Compound & Symmetry & Case & Theory & Calculated energy band gap [eV] & lab value \\
\hline
Zn5S3Te2 & C2, monoclinic & -3% uniaxial deformation along [010] & HSE06 & 2.54 & - \\
B3P2Sb & P3m1, trigonal & - & sX-LDA & 0.50 & - \\
In4BAs3Sb2 & R3m & - & HSE06 & 0.00 & - \\
Ag8CuNi & Cmmm, orthorhombic & biaxially strained by -1.5% in the (001) plane & PBEsol & 0.00 & - \\
MgRh5 & R32, rhombohedral & biaxially strained by +1.2% in the (0001) plane & HSE06 & 0.00 & - \\
InGaN2 & R-3m & at 3 GPa & HSE12s & 1.98 & In0.5Ga0.5N (alloy, wurtzite, P63mc): band gap 1.75 eV (film, 295 K, optical absorption) \\
Mg2CdZn2Te5 & I-4m2, tetragonal & - & MS-PBEl & 1.61 & - \\
YZn2Al & Amm2, orthorhombic & - & HSE06 & 0.00 & - \\
CsRbH2Br4 & I422, tetragonal & - & HSE06 & 5.56 & - \\
Mg4Se3Te & Cm, monoclinic & - & TASK & 4.24 & - \\
WHfSe3Te & P3m1, trigonal & lattice parameters set to WTiSe3Te values & M06-SX & 0.00 & - \\
SrCa2Sb2 & P-3m1 & on the lattice of SrCa2As2 & EV93 & 1.35 & - \\